2H-CuYO2 [P6_3/mmc, No. 194], Ag-for-Cu substitution (Ag_Cu), 1 in every 8 substituted; HSE06 hybrid DFT; calculated widest gap near the Fermi level 3.883 eV; calculated gap between filled and empty levels 3.883 eV; vs measured: undoped CuYO2 (phase not stated): optical gap 3.5 eV
Pb2SSe [Pm, No. 6], neutral Pb vacancy (V_Pb) (site 1 of 6), 24 atoms per supercell; HSE06 hybrid DFT; calculated widest gap near the Fermi level 0.677 eV; calculated gap between filled and empty levels 0.000 eV; vs measured: undoped PbS0.5Se0.5 (alloy, Fm-3m): band gap 0.33 eV (300 K)